Simulation summary

1. AlGa₂N₃ [Imm2], -1% (001) biaxial strain: HSE06 computed band gap 3.82 eV; vs measured: AlGa2N3 (alloy, P63mc): band gap 4.09 eV (film, photoluminescence peak)
2. AlBN₂ [Pm], +1.5% (100) biaxial strain: LDA computed band gap 1.42 eV
3. Ca2Ga4Se3S5 [Pm]: DD-PBE0 computed band gap 3.52 eV
4. MoHfS₃Te [P3m1], in the TiMoS₃Te lattice: rVV10 computed band gap 0.00 eV
5. Ga₂InBP₄ [R3m]: HISS computed band gap 1.31 eV
6. SnCu₂SSe₂ [Cmc2₁]: r²SCAN0 computed band gap 1.34 eV
7. Sb₄O₇ [P1̄], in the Bi₄O₇ lattice: HSE06 computed band gap 3.49 eV
8. Mo₃HfC₂N₂ [P3̄m1]: LDA computed band gap 0.00 eV
9. Ca6Ge2O [Fm-3m], on the lattice of Ca6Sn2O: PBEsol+D3(BJ) computed band gap 0.32 eV
10. ordered Cd₀.₂₅Mg₀.₇₅S₀.₅Te₀.₅ [Pm], -1.5% (001) biaxial strain: HISS computed band gap 2.16 eV
11. NiMnTiHf [P4mm]: HSE03 computed band gap 0.00 eV
12. TiZr2 [I4/mmm]: vdW-DF2 computed band gap 0.00 eV
13. Cd₂BeO₃ [Imm2]: HSE06 computed band gap 1.95 eV
14. Sn₂HfGeO₈ [Cmm2]: r²SCAN computed band gap 2.58 eV
15. zinc-blende SiGe [F-43m], +0.5% uniaxial strain along [110]: rSCAN computed band gap 0.73 eV; vs measured: Si0.5Ge0.5 (alloy, amorphous): optical gap 1.43 eV (film, hydrogenated a-Si,Ge:H, about 50 at.% Ge, magnetron sputtered, Tauc plot)
16. LaK₃Br₆ [C2/m]: HSE06 computed band gap 5.53 eV
17. Ni₂PdCo₂ [C2/m]: PBEsol+SOC computed band gap 0.00 eV
18. AgYSe₂ [C2/m]: HSE12 computed band gap 2.95 eV
19. ordered BaCaSi₀.₅Ge₀.₅Te₄ [Pm]: GW (G0W0 from r²SCAN) computed band gap 1.60 eV
20. ordered CdS₀.₂₅Se₀.₇₅ [R3m]: r²SCAN0+SOC computed band gap 2.31 eV
21. Ba2Zn4Bi3P [C222], -1.5% biaxial strain in the (001) plane: HSE06 computed band gap 0.00 eV
22. ordered In₁.₅Al₀.₅Se₃ [R3], ε_biax = +1.5% in the (0001) plane, all other strains zero: r²SCAN+SOC computed band gap 0.00 eV
23. Zn₃PbHgS₃Te₂ [Cm]: vdW-DF-cx computed band gap 0.94 eV
24. ZnRu₂V [P4/mmm], uniaxial strain ε = -0.5% along [110]: HSE03 computed band gap 0.00 eV
25. MgB₂C₂ [I4/mcm]: LDA computed band gap 0.87 eV
26. ordered MgTe₀.₅Se₀.₅ [P4/nmm], 4/4 SL: GLLB-SC computed band gap 2.29 eV
27. CoPtO₂ delafossite, +1.5% (101̄0) biaxial strain: HSE06 computed band gap 0.00 eV; vs measured: unstrained CoPtO2 (delafossite 3R, R-3m): band gap 0 eV (metallic, no gap)
28. Y6AlCr2N3 [C2/m]: HSE06 (remark: not the ground state) computed band gap 0.00 eV
29. ordered Sn₀.₆₂₅Si₀.₃₇₅ [P4̄3m]: HSE03 computed band gap 0.25 eV
30. ordered BaSe₀.₂₅S₀.₅Te₀.₂₅ [Pmmm]: HSE06 computed band gap 2.64 eV
31. Rh4Sn3Pb5 [P-43m]: PBEsol computed band gap 0.00 eV
32. ordered AlAs₀.₂Sb₀.₈ [R3m]: HSE06 computed band gap 1.09 eV